According to LDA, HfZr2NbN4 in Pmmm has a calculated band gap of 0.00 eV.

At the r2SCAN+rVV10 level, CaGeO3 in R-3 shows a formation energy of -2.52 eV per atom. When CaGeO3 (triclinic, P-1) is measured, the formation enthalpy is -1285.3 kJ/mol (298 K).

According to LDA, CoSi2TaZr in F222 has a calculated band gap of 0.00 eV.

At the PBEsol level, CdLuZnZr in I4/mmm shows a formation energy of -0.21 eV per atom.

According to B3PW91, AlBi2CrO6 in R3 has a calculated band gap of 3.93 eV.

At the evGW0@PBEsol level, SrPb4Se2S3 in Immm shows a calculated smallest direct gap of 1.371 eV.

According to HSE06, CuHf2NZr in P4/mmm (lattice fixed to that of Hf2ZrAgN) has a calculated band gap of 0.00 eV.

At the r2SCAN level, AlCaF6 in Fm-3m (+1.5% uniaxial deformation along [111], cell otherwise fixed) shows a mean distance to the nearest neighbour of 1.854 Å, a shortest distance from Ca to its first shell of neighbours of 2.260 Å and a longest distance from Ca to its first shell of neighbours of 2.260 Å.

At the PBEsol level, Cs2S2Se2Sn2Sr in C2/m shows an electron effective mass of 0.33 electron masses.

At the r2SCAN level, Al2NaRbSi2 in P4mm shows a formation energy of -0.12 eV per atom.

According to r2SCAN0, stannite-type Cu2S4SnZn has a calculated band gap of 2.03 eV.

According to r2SCAN+D3(BJ)-ATM, anatase TiO2 in I41/amd (+4.5% shear strain between [001] and [100]) (remark: without LO-TO splitting) has a highest zone-center phonon of 639 cm⁻¹. In experiments on unstrained TiO2 (anatase, I41/amd), the highest zone-centre phonon is 639 cm⁻¹ (powder, Raman).

According to RPA@r2SCAN, Ag3Zn in Pm-3m has a formation energy of -0.04 eV per atom.

At the HSE06 level, AlAu2Zr in Immm shows a calculated band gap of 0.00 eV.

According to r2SCAN+D4, As4Au2Ba3Zn2 in P-3m1 (ε_[1-100] = +3%, uniaxial) has an energy relative to the unstrained cell of 6.231 meV/atom and a uniaxial stress, positive in tension of 2.609 GPa.

According to PBEsol, La2Se4Sr in Fd-3m (remark: doubtful) has a hole mass (harmonic mean over directions) of 0.986 m_e.

According to PBEsol, Al5P4Sb in I-4 has a volume of 21.9 Å³ per atom.

At the PBEsol level, Co2MgNb in P4/mmm (lattice fixed to that of MgNbPt2) shows a density of states within about 0.2 eV of the Fermi level of 1.001 states/eV per atom.

At the HSE06 level, Cu3Au-type GeMn3 shows a calculated band gap of 0.00 eV. When GeMn3 (phase not stated) is measured, the band gap is 0 eV (a metal, no gap).

According to PBEsol, Bi2NiPd8Pt in C2/m has a volume of 15.7 Å³ per atom.

According to SCAN, LiCo2Si in Fm-3m (on the lattice of MnCo2Si) has a density of states within about 0.2 eV of the Fermi level of 0.395 states/eV per atom, a mean Fermi velocity of 5.450 10⁵ m/s and a largest spin moment on one atom of 0.011 μB.

At the PET-MAD-S 1.6 (machine-learned potential) level, Al4AsPSb2 in R3m (+3.6% shear, axes [1-100] and [11-20]) shows an energy relative to the unstrained cell of 3.355 meV/atom and a shear stress of 1.220 GPa.

At the vdW-DF-cx level, Br2Cl2Li2Zn in Cmm2 shows an energy of mixing from Li2ZnBr4 and Li2ZnCl4 in the P-42m structure of -0.260 meV/atom.

According to RPA@r2SCAN, SrHOCl in P63mc has a formation energy of -2.35 eV per atom.

According to HSE06+D3, trigonal Se in P3121 (-1.5% biaxial strain in the (10-10) plane) has a lattice constant c of 4.827 Å, a density of 4.469 g/cm³, a mean distance to the nearest neighbour of 2.344 Å, a shortest distance from Se to its first shell of neighbours of 2.344 Å and a longest distance from Se to its first shell of neighbours of 2.344 Å. Experimentally, unstrained Se (grey, P3121) has a density of 4810 kg/m³. Experimentally, unstrained Se (γ, P3121) has a = 4.36, c = 4.96 Å.

At the MACE-MPA-0 (machine-learned potential) level, Mg2PbSnS4 in P2/m shows a bulk modulus of 62 GPa.

At the HSE06 level, AuBa2Si in R3m shows a density of states within about 0.2 eV of the Fermi level of 0.478 states/eV per atom, a mean Fermi velocity of 3.733 10⁵ m/s, a shear modulus (Hill average) of 7.57 GPa, a Young's modulus (Hill average) of 19.66 GPa, an elastic constant C11 of 51.69 GPa and an elastic constant C12 of 8.23 GPa.

At the MACE-MPA-0 (machine-learned potential) level, BaCuLaO4 in I4mm (+1% (001) biaxial strain) shows an energy relative to the unstrained cell of 1.196 meV/atom and a mean in-plane stress, positive in tension of 1.230 GPa.

At the mBJ level, Pb2SSe2Sn in P-3m1 (remark: doubtful) shows an electron effective mass of 0.18 electron masses.

According to HSE06, GaMoO4F in P4/nmm (at 12 GPa) has a change in volume of -8.973 %.

At the PBEsol level, TiZnZr4 in P4/mmm shows a phonon-limited resistivity at 300 K of 75.5 μΩ cm.

According to TASK, AlSSbSi in P3m1 (remark: doubtful) has a hole mass (harmonic mean over directions) of 0.224 m_e.